Calculated properties

* Cr$_{2}$MoO$_{9}$ [No. 164]: SCAN calculated bandgap 0.00 eV
* HfMoSe2Te2 [P3m1]: rev-vdW-DF2 calculated bandgap 0.00 eV
* PbHgSSe [R3m], at 2 GPa: GLLB-SC calculated bandgap 1.10 eV
* MgZnSi$_{2}$N$_{4}$ [No. 7], +2.4% [010] uniaxial strain, lateral dimensions fixed: PBEsol calculated bandgap 3.28 eV
* La$_{2}$Sc$_{2}$GeSi [No. 107]: PBE calculated bandgap 0.00 eV
* SnSiO$_{4}$ [No. 3]: HSE06@PBE calculated bandgap 4.00 eV
* orthorhombic perovskite BaTiO$_{3}$: GW (G0W0@PBE) calculated bandgap 3.64 eV [expt.: BaTiO3 (tetragonal perovskite): band gap = 3.2 eV (approximate value)]
* GaSb3SeTe5, sheet: HSEsol calculated bandgap 0.57 eV
* 10H-SiC [No. 156], under 5 GPa: PBE0@PBE calculated bandgap 3.59 eV [expt.: SiC (hexagonal, P63mc) at ambient pressure: band gap = 3.0 eV (293 K)]
* PbSiCl$_{6}$ [No. 5]: HSE06@PBE calculated bandgap 4.57 eV
* Ga$_{2}$AlP$_{3}$ [No. 9], +0.75% uniaxial strain parallel to [001]: HSE06@PBE calculated bandgap 2.27 eV
* Ba$_{2}$SrWO$_{6}$ [No. 148], +1% uniaxial strain parallel to [0001]: HSE06 calculated bandgap 4.45 eV
* GeSiO$_{4}$ [No. 65], under 6 GPa: HSE06@PBE calculated bandgap 4.96 eV
* PbSrSb$_{4}$O$_{12}$ [No. 162]: rSCAN calculated bandgap 2.89 eV
* WSeS [No. 8], ε$_{biax}$ = +2% in the (001) plane: HSE06@PBE calculated bandgap 1.28 eV [expt.: WSeS (P3m1): optical gap = 1.84 eV (film, 1 layer, photoluminescence band centre)]
* W4SSe7 [P3m1]: PBE calculated bandgap 0.73 eV